| Crystal | Symmetry | Method | V/N [Å³/atom] | experiment |
|---|---|---|---|---|
| monoclinic sodium rhenium sulfide (Na2Re3S6) | C2/c | r²SCAN | 20.2 | volume = 19.76 Å³/atom (diffraction) |
| Rb2OSeCl4 | Cmcm | r2SCAN+rVV10 | 27.9 | - |